Calculated properties

DFT-r2SCAN predicts that Al3 Ni2 Sc3 Zn1 [#189] has a net magnetic moment μ of 0.00 μB per atom.

r²SCANh gives Na1 Sb1 Te2 [#166] a calculated smallest direct band-gap energy Eg,dir of 1.62 eV and a crystal density of 5.26 g/cm^3. In experiments on Na1 Sb1 Te2 (alloy, Fm-3m), the band gap is 0.47 eV. In experiments on Na1 Sb1 Te2 (cubic, Fm-3m), the density is 5.24 g/cm³ (X-ray density, metastable, quenched).

r²SCAN+U+rVV10 predicts that CoIBr [I212121] has a maximum altermagnetic splitting ΔE_max of 0.53 eV, an average AM spin splitting of 0.083 eV and an energy gain of the most stable altermagnetic configuration over the lowest non-altermagnetic one of 6.3 meV per magnetic atom.

r²SCAN+rVV10 predicts that Cl3 Nb1 S1 [#2] has an enthalpy of formation of -1.42 eV per atom.

HSE06, on r²SCAN+rVV10's cells gives Ba4 I5 Sb1 [#71] a pressure coefficient dE_g/dp of the HSE06 bandgap of -100 meV per GPa and a HSE06 band gap volume deformation potential of 1.93 eV.

r²SCAN+rVV10 gives Br3 I5 Nb2 [#1] an enthalpy of formation of -0.75 eV per atom.

DFT-r2SCAN gives Be1 Cu1 [#221] an enthalpy of formation of -0.11 eV per atom.

r²SCAN+U gives LaAc3Fe4O12 [Im-3m] a volume per atom of 12.5 Å³/atom.

DFT-r2SCAN gives B6 C3 Ca1 Gd2 [#166] a bulk elastic modulus of 142 GPa.

DFT-r2SCAN predicts that Na5ReO6 [C2/m] has a crystal density of 4.65 g/cm^3, an energy above the convex hull of competing phases of -115 meV/atom and a cohesive energy per atom of 4.41 eV per atom.

DFT-r2SCAN predicts that Nb3AlC2 [P63/mmc] has an enthalpy of formation of -0.64 eV per atom.

DFT-r2SCAN gives In1 N3 Sn1 Zn1 [#8] a volume per atom of 14.2 Å³/atom.

DFT-r2SCAN gives Si3 U4 [#12] a net magnetic moment μ of 0.00 μB per atom.

r²SCAN with spin-orbit coupling, self-consistent gives Bi2 Mn1 Sr2 [#187] a self-consistent r2SCAN magnetocrystalline anisotropy constant K of 0.54 MJ/m³ and a MCA energy per magnetic atom calculated self-consistently with r²SCAN of 0.586 meV.

DFT-r2SCAN gives CsCoS2 [I-42d] a crystal density of 4.00 g/cm^3, an energy above the convex hull of competing phases of 72 meV/atom, a cohesive energy per atom of 3.62 eV per atom and an electronic density of states at the Fermi level N(EF) of 0.22 per eV per atom.

DD-r²SCANH with spin-orbit coupling gives Cu1 N2 P1 [#122] a DD-r²SCANH direct–fundamental gap difference Eg,dir − Eg of 0.29 eV.

DFT-PBE gives Br1 Co1 O3 Sr2 [#129] a maximum local moment m_max of 2.17 Bohr magnetons, a μ0M of 0.00 T and an energy of the lowest non-ferromagnetic order relative to the ferromagnetic state of -131 meV per magnetic atom.

r²SCAN+rVV10 gives Cr3TeI3Br4 [P3m1] (remark: the magnetic order is undecided) a net magnetic moment μ of 0.00 μB per atom.

DFT-r2SCAN gives Cs2 K3 O4 Tl1 [#11] an enthalpy of formation of -1.22 eV per atom.

DFT-HSE06 gives Fe5Se6 [C222] a calculated bandgap energy of 1.64 eV.

DFT-r2SCAN predicts that Co3 Mo1 Si1 Ta1 [#160] has a net magnetic moment μ of 0.25 μB per atom.

DFT-r2SCAN predicts that C1 S2 U3 [#164] (remark: the magnetic order is undecided) has a maximum local moment m_max of 2.25 Bohr magnetons, a μ0M of 0.00 T, an absolute DOS spin polarization at EF of 0.0 % and an energy of the lowest non-ferromagnetic order relative to the ferromagnetic state of -14 meV per magnetic atom.

r²SCAN+rVV10 predicts that Nb2 P1 Te2 [#166] has a volume per atom of 22.6 Å³/atom.

DFT-r2SCAN gives MoIr2B2 [P63/mmc] an enthalpy of formation of -0.12 eV per atom.

DD-r²SCANH with spin-orbit coupling gives K2PdC2 [P-3m1] a calculated bandgap energy of 2.65 eV. Experiment gives it an optical gap of 2.55 eV (at the absorption edge's inflection point, at an unstated temperature, by diffuse reflectance, on a powder).

DFT-r2SCAN predicts that potassium dithioferrate [#5] has a volume per atom of 24.8 Å³/atom. In the lab, KFeS2 (C2/c) shows a volume of 24.80 Å³/atom (diffraction).

DFT-PBE gives As3 Fe4 Mn2 [#38] a volume per atom of 12.8 Å³/atom.

DFT-HSE06 predicts that Ag1 Mg1 P2 Y1 [#156] has a calculated smallest direct band-gap energy Eg,dir of 2.12 eV.

r²SCAN+U predicts that Cs3CoO3(O2) [C2/m] has a maximum local moment m_max of 2.85 Bohr magnetons, a μ0M of 0.00 T and an energy of the lowest non-ferromagnetic order relative to the ferromagnetic state of -167 meV per magnetic atom.

r²SCAN+U gives AgCoF3 [Pm-3m] a volume per atom of 12.8 Å³/atom.

r²SCAN+rVV10 predicts that Cl4 Mn1 Na2 [#55] has an enthalpy of formation of -1.94 eV per atom.

DFT-r2SCAN gives Cl9 Pd2 Rb5 [#12] a crystal density of 3.35 g/cm^3, an energy above the convex hull of competing phases of 38 meV/atom and a cohesive energy per atom of 3.14 eV per atom.